Computed values

Ta₂MoFe intermetallic in Fm-3m; PET-OMat-S (machine-learned potential); bulk modulus: 220 GPa
hafnium zirconium carbide (Hf₅Zr₂C₇) in I4/mmm; SCAN; density of states within about 0.4 eV of the Fermi level: 0.131 states/eV per atom
K₃Ba₆Bi₂SbO₃ in C2/m; DFT-PBEsol; volume: 30 Å³ per atom
Hf2PdGe2 in P4/mbm, (100) surface, 13.1 Å film; optB88-vdW; work function: 3.8 eV
NiTi intermetallic in P2₁/m; DFT-PBEsol; volume: 13 Å³ per atom [measured: volume 13.69 Å³/atom (diffraction)]
Ti3VC2P2 in P3m1, neutral P-on-C antisite (next to 3 Ti and 3 V), 32-atom cell; DFT-r2SCAN; density of states within about 0.4 eV of the Fermi level: 0.386 states/eV per atom
Y₃Zn intermetallic in Cmmm; DFT-HSE06; bulk modulus: 46 GPa
imiterite (Ag₂HgS₂), (010) surface plane, 3.9 Å thick; HSE12s (remark: doubtful: it includes the strain energy of another functional's geometry); surface energy: 0.4 J/m²